Calculated properties

1. KTaO3 (Pm-3m), Re substituting for Ta, 1 in 7: DFT (r2SCAN) calculated widest gap near the Fermi level 1.290 eV, calculated gap between filled and empty levels 0.000 eV [measured: undoped KTaO3 (Pm-3m): band gap 3.5 eV (powder, diffuse reflectance)]
2. CsBi2Br7 (P-1), neutral vacant Br site (site 4 of 7), 40-atom cell: PBE0-1/3 (remark: doubtful) calculated widest gap near the Fermi level 2.535 eV
3. Ga3AlAs2Sb2 (C2), neutral Ga-on-Al antisite defect, 32-atom cell: DFT (r2SCAN) calculated widest gap near the Fermi level 0.852 eV, calculated gap between filled and empty levels 0.852 eV
4. CaV2O6 (C2/m), Se substituting for vanadium, 1 in 6: GW (G₀W₀@r2SCAN) (remark: doubtful) calculated widest gap near the Fermi level 1.889 eV
5. RhBiS (P213), Sb substituting for Bi, 1 in 8: HSE12 calculated widest gap near the Fermi level 1.164 eV, calculated gap between filled and empty levels 1.164 eV
6. Cs2PdSeTe (Imm2), neutral Pd-on-Te antisite, 35-atom cell: r2SCANh calculated widest gap near the Fermi level 1.579 eV, calculated gap between filled and empty levels 1.579 eV
7. Pt2S3Se (P3m1), neutral Se-on-S antisite (site 3 of 6), 36-atom cell: HSE06+D3(BJ) calculated widest gap near the Fermi level 0.750 eV, calculated gap between filled and empty levels 0.750 eV
8. ScInGaN3 (C2/m), neutral H in an interstitial position, 24-atom cell: TASK calculated widest gap near the Fermi level 2.577 eV, calculated gap between filled and empty levels 0.000 eV
9. YBiO3 (R3c), Br substituting for O, 8.33% Br: DFT (r2SCAN) calculated widest gap near the Fermi level 1.751 eV, calculated gap between filled and empty levels 0.685 eV [measured: YBiO3 (defective fluorite-type cubic, Fm-3m): smallest direct gap 3.6 eV (film, spectroscopic ellipsometry and optical transmission)]
10. Sn3O4 (P21/c): GW (G₀W₀@r2SCAN) calculated widest gap near the Fermi level 2.734 eV, calculated gap between filled and empty levels 2.734 eV [measured: Sn3O4 (P21/c): band gap 2.46 eV (powder, nanostructure, UV-vis diffuse reflectance)]
11. K2CdGeO4 (I-4), Pb substituting for Ge, 1 in 4: WC calculated widest gap near the Fermi level 1.736 eV, calculated gap between filled and empty levels 1.736 eV
12. akimotoite (MgSiO3), Ti substituting for Si, 1 in 14: hybrid DFT (HSE06) calculated widest gap near the Fermi level 5.664 eV, calculated gap between filled and empty levels 5.664 eV [measured: undoped MgSiO3 (enstatite, Pbca): band gap 8.8 eV (300 K, normal-incidence specular reflectance)]